First-principles data

- SnFeMn₂(110) slab (space group F4̄3m), 8.4 Å thick layer: r2SCAN theoretical electronic band gap 0.00 eV
- PdTa₅(110) slab (space group P4/mmm), 9.3 Å thick layer: HISS+SOC theoretical electronic band gap 0.00 eV
- AlZnNi₄Zr₂(101̄0) slab (space group P3̄m1), 3.5 Å thick layer: HSE06 theoretical electronic band gap 0.00 eV
- TaSn₂TiS₈ (space group P2/m), freestanding sheet, 3L: HSE06+D3(BJ) theoretical electronic band gap 0.00 eV
- Cu₂Pt₃Ti (space group P2/m): HSE06 theoretical electronic band gap 0.00 eV
- InAsS₂Se₂ (space group C2): r2SCAN theoretical electronic band gap 1.63 eV
- Sn₈Co (space group P6̄2m): HSE06 theoretical electronic band gap 0.00 eV
- SnInAgSe₄ (space group Imma): r2SCAN theoretical electronic band gap 0.24 eV; vs measured: SnInAgSe4 (tetragonal): band gap 0.94 eV
- Cu₆Ni₄RuCo (space group Cm): HSE12s theoretical electronic band gap 0.00 eV
- Mo₈Ta(110) slab (space group I4/mmm), 13.3 Å thick layer: HSE06 theoretical electronic band gap 0.00 eV
- K₃F₂Br(100) slab (space group Immm), 8.5 Å thick layer: HSEsol theoretical electronic band gap 4.87 eV
- TaMnGe (space group P-62m), (10-10) surface, 16.7 Å film: HSE06 theoretical electronic band gap 0.00 eV
- Al₂Cu₄Ni(010) slab (space group Cm), 7.1 Å thick layer: PBEsol theoretical electronic band gap 0.00 eV
- Pt₂CoSi₃ (space group P2₁/m): BEEF-vdW theoretical electronic band gap 0.00 eV
- wolframite-type scandium orthoniobate(010) slab, 5.7 Å thick layer: r2SCAN theoretical electronic band gap 4.37 eV; vs measured: bulk ScNbO4 (monoclinic wolframite-type, P2/c): band gap 4.8 eV (powder, UV-vis diffuse reflectance)
- Zn₂Ni₂Ge, film with its surfaces parallel to the (101̄0) planes, thickness ≈ 14 Å, indices referred to the ordered cell: HSE06 theoretical electronic band gap 0.00 eV